Computed values

compound; space group; system; method; remark; result; experiment
rock-salt InAs; Fm-3m; +0.8% biaxial strain in the (111) plane; r2SCAN; -; V/N 23.2 Å³ per atom; unstrained InAs (F-43m): volume 27.79 Å³/atom (diffraction)
Ge4SnC3; P3m1; -; r2SCAN; doubtful: it includes the strain energy of another functional's geometry; ΔHf 0.68 eV/atom; -